tetragonal Bi2FeAlO6 [#123]; PET-OMat-S (machine-learned potential) (remark: without LO-TO splitting); ω_max(Γ): 716 1/cm
trigonal GaAl2P3 [#156]; r²SCAN; m_e*: 0.34 mₑ
V3NiP4O16 [Pm]; PBE+U; lattice parameter a: 4.881 Å; cell length b: 5.840 Å; c-axis lattice parameter: 9.980 Å; β (conventional cell): 90.50 degrees
trigonal ordered In0.125Ga0.875P [#156], +1% isotropic strain within the (0001) plane; GFN1-xTB (tight binding); strain energy E_s: 2.164 meV per atom; half-trace of the in-plane stress tensor (compression negative): 1.490 GPa
Janus SnSSe; PBE+D3(BJ); theoretical band gap: 0.75 eV [measured: SnSSe (alloy, P-3m1): band gap 1.59 eV (nanostructure, diffuse reflectance)]
tetragonal Al5GaN6 [#123]; MS2; m_e*: 0.51 mₑ
monoclinic InGa2Al3P6 [#6], +1% isotropic strain within the (010) plane; GGA-PBE (remark: doubtful); m_e*: 0.40 mₑ
rhombohedral ordered Ba0.25Sr0.75F2 [#166], -1% isotropic strain within the (0001) plane; WC (remark: doubtful); reciprocal of the direction-averaged inverse hole effective mass: 2.857 mₑ
Al2NP [P3m1]; r2SCAN+D3(BJ); cell volume per atom: 14.8 Å3/atom
rhombohedral InGaAl2Se6 [#146]; GGA-PBEsol (remark: doubtful: the gap is so narrow that the bands may be inverted); m_e*: 0.05 mₑ
RbFeInF6 [Imma]; PBE+U; cell volume per atom: 18.3 Å3/atom
orthorhombic ordered Mg0.6Zn0.4O [#71]; GGA-PBEsol; lattice parameter a: 3.002 Å; cell length b: 4.234 Å; c-axis lattice parameter: 14.96 Å; density ρ: 4.956 g cm⁻³; avg. NN distance r_NN: 2.103 Å
CoFe3B2 [Fmm2]; GGA-PBE; net magnetization: 1.12 Bohr magnetons per atom
Bi-IV, shear strain of +3.6% between the [010] and [100] directions; TPSS; theoretical band gap: 0.00 eV [measured: Bi (phase not stated): band gap 0.8 eV (monolayer, planar honeycomb bonded to SiC(0001), topologically nontrivial gap)]
CsFeHfF7 [Cmcm]; r²SCAN; net magnetization: 0.40 Bohr magnetons per atom
monoclinic GaAl5PSb4As [#6]; HSE06@PBE; theoretical minimum direct band gap: 1.056 eV
monoclinic ordered Ge0.375Si0.625 [#8], uniaxial strain ∥ [100]: +3%, transverse dimensions constant; LDA (remark: doubtful: the gap is so narrow that the bands may be inverted); m_e*: 0.25 mₑ
CdS, two-dimensional structure; PBE0@PBE; electron affinity (EA): 3.82 eV
rhombohedral InGaO3 [#161], uniaxial strain ∥ [11-20]: +1.6%, transverse dimensions constant; HSE06@PBE; theoretical minimum direct band gap: 3.229 eV [measured: unstrained InGaO3 (β-Ga2O3 type, C2/m): band gap 3.3 eV (approximate)]
rhombohedral TaAl [#166]; GGA-PBE; cell volume per atom: 17.4 Å3/atom
trigonal In3BN4 [#156]; PET-OMat-S (machine-learned potential); cell volume per atom: 13.7 Å3/atom
tetragonal ordered Sn0.1Si0.4Ge0.5 [#82], uniaxial [001] strain of -0.5%; GGA-PBEsol; theoretical band gap: 0.45 eV
hexagonal La2O3 [#164], -3% isotropic strain within the (0001) plane; revPBE; theoretical minimum direct band gap: 4.040 eV [measured: La2O3 (C-form, Ia-3): optical gap 5.6 eV (film, onset of strong absorption, UV absorption edge)]
triclinic PtSi3P2 [#1]; GGA-PBEsol; cell volume per atom: 16.9 Å3/atom